Within CHGNet 0.3.0 (machine-learned potential), CHfNTi (space group R3m) is found to have a volume per atom of 11 A^3/atom.
Within PET-OMat-S (machine-learned potential), CuPt-ordered AlInP₂ is found to have a lowest optical phonon frequency at Γ (imaginary shown as negative) of 72.80 1/cm.
Within rigid-ion Morse (force field), Ba2ZrTiO6 (space group P4/mmm) (-2.4% biaxial strain in the (110) plane) is found to have an elastic strain energy of 16.18 meV per atom and an avg. in-plane stress (+ = tension) of -8.255 GPa.
Experiment gives CrSb (P63/mmc) an ordered moment of 2.7 μB (hexagonal, for Cr, neutron diffraction). NiAs-type CrSb (space group P6₃/mmc) was studied in DFT (LDA), where its DOS near EF (about ±0.4 eV) equals 0.624 states/eV per atom, its spin polarization P close to the Fermi level equals 27.03 % and its maximum site-projected spin moment equals 2.575 Bohr magnetons.
O₉Pb₃Ti₂Zr (space group P4mm) was studied in DFT-PBE, where its average electron effective mass equals 0.99 m_0.
As measured, unstrained O2Pb (P42/mnm) has a highest zone-centre phonon of 653 cm⁻¹ (Raman). Within WC, rutile O₂Pb (+1.6% uniaxial strain along [110]) (remark: without LO-TO splitting) is found to have an ω_max(Γ) of 582 1/cm.
Hg₃SeTe₂ (space group P3̄m1) was studied in SevenNet-l3i5 (machine-learned potential), where its volume per atom equals 28 A^3/atom.
In experiments on CuGaSe2 (I-42d) at ambient pressure, the volume is 21.76 Å³/atom (293 K, diffraction). Within DFT-PBEsol, chalcopyrite CuGaSe₂ (at 6 GPa) is found to have a volume per atom of 20 A^3/atom.
3R-MoS₂ was studied in DFT (LDA), where its lowest optical phonon frequency at Γ (imaginary shown as negative) equals 292.5 1/cm.
HfGe2Si3N8 (space group Pm) was studied in DFT-PBEsol, where its mean bond length between the Hf site and its 4 nearest neighbours equals 1.987 angstrom.
Within WC, kappa-Fe3AlC (space group Pm-3m) is found to have a magnetization M of 0.6 Bohr magnetons per atom.
Within PET-OMat-S (machine-learned potential), CdHg₄Te₆Zn (space group Cm) is found to have a lowest optical phonon frequency at Γ (imaginary shown as negative) of 22.46 1/cm.
Experiment gives unstrained EuO3Ti (Pm-3m) a volume of 11.91 Å³/atom (diffraction). EuO₃Ti (space group Pm3̄m) (+1% biaxial strain in the (001) plane) was studied in SevenNet-l3i5 (machine-learned potential), where its volume per atom equals 12 A^3/atom.
Within DFT-PBEsol, Ga₃InN₄ (space group P6₃mc) (+2.25% shear strain between [1-100] and [0001]) (remark: without LO-TO splitting) is found to have an ω_max(Γ) of 661 1/cm.
Within DFT-PBEsol, Cs₄NiPdSb₄ (space group C2/m) is found to have a density of 5.318 g/cm3, an average nearest-neighbor distance ⟨dNN⟩ of 2.952 angstrom, a length of lattice vector a of 14.82 angstrom, a b lattice parameter of 7.554 angstrom, a c-axis length of 6.606 angstrom and a lattice parameter β (conventional cell) of 91.23 degrees.
Within DFT (r2SCAN), LiNiO₇P₂ (space group C2) (-1.6% biaxial strain in the (100) plane) is found to have a length of lattice vector a of 6.626 angstrom, a b lattice parameter of 7.770 angstrom, a c-axis length of 4.367 angstrom, a density of 3.680 g/cm3, an average nearest-neighbor distance ⟨dNN⟩ of 1.594 angstrom and a shortest Ni–X distance (X in the first shell) of 1.857 angstrom.
Within MACE-MPA-0 (machine-learned potential), GaInPSb (space group R3m) (-1.5% biaxial strain in the (0001) plane) is found to have a volume per atom of 27 A^3/atom.
Al₂CaO₆Sn (space group R32) was studied in SevenNet-0 (machine-learned potential), where its lowest optical phonon frequency at Γ (imaginary shown as negative) equals -201.2 1/cm.
TiCoNi3Si10 (space group R3m) was studied in vdW-DF, where its DOS near EF (about ±0.4 eV) equals 0.301 states/eV per atom.
Experimentally, H2La (Fm-3m) has a density of 5120 kg/m³. H₂La (space group P4₂/mnm) was studied in DFT-PBEsol, where its density equals 4.915 g/cm3, its average nearest-neighbor distance ⟨dNN⟩ equals 2.235 angstrom, its length of lattice vector a equals 4.805 angstrom, its c-axis length equals 4.125 angstrom and its d_min(La–any atom) equals 2.296 angstrom.
Within HSE06@PBE, Pb2Nb2O7 (space group Fd-3m) (-2.4% biaxial strain in the (001) plane, other dimensions held) is found to have a calculated minimum direct band gap of 2.477 eV.
Within LAK, Hg₂Li₄NiSn (space group R3m) (remark: doubtful: it includes the strain energy of another functional's geometry) is found to have a heat of formation of -0.1 eV/atom.
AlGaO₆Sc₂ (space group P6̄m2) (+1.2% uniaxial strain along [11-20]) was studied in DFT-PBEsol, where its calculated minimum direct band gap equals 3.374 eV.
TiMoN2 (space group P-3m1) (at 10 GPa) was studied in PBE+SOC, where its calculated E_gap equals 0.0 eV.
LaLuAl2O6 (space group I-42m) (at 1.5 GPa) was studied in DFT-PBE, where its average electron effective mass equals 0.74 m_0.
SnSi3 (space group P-4m2) (on the lattice of GeSi3) was studied in GFN1-xTB (tight binding), where its C11 equals 154.5 GPa, its C12 equals 80.50 GPa, its C13 equals 99.77 GPa, its C33 equals 141.5 GPa and its C44 equals -18.45 GPa.
Ga4As3P (space group P-43m) (on the lattice of In4As3P) was studied in DFT-PBE (remark: doubtful; without LO-TO splitting), where its ω_max(Γ) equals 219 1/cm.
Within DFT-PBE, A-site-ordered perovskite BaCo₂LaO₆ (+4.5% shear strain between [001] and [110]) is found to have an average nearest-neighbor distance ⟨dNN⟩ of 2.082 angstrom, a shortest Ba–X distance (X in the first shell) of 2.770 angstrom and a first-shell Ba bond distance (max.) of 2.894 angstrom.
Hg₄S₃Se (space group P3m1) was studied in hybrid DFT (HSE06), where its calculated minimum direct band gap equals 0.163 eV.
Within PET-OMat-S (machine-learned potential), AlBMn₆Sb (space group P6̄) is found to have a shear modulus (VRH average) of 50.57 GPa, an aggregate Young's modulus Y (VRH) of 130.7 GPa, a C11 of 166.2 GPa, a C12 of 86.34 GPa, a C13 of 76.50 GPa and a C33 of 137.4 GPa.
Within TPSS, CoFe (space group C2/m) (remark: doubtful: it includes the strain energy of another functional's geometry) is found to have an energy difference ΔE with respect to the P21/m ordered configuration of -15.52 meV per atom.
AuGaSc (space group P6₃mc) was studied in DFT-PBE, where its volume per atom equals 19 A^3/atom.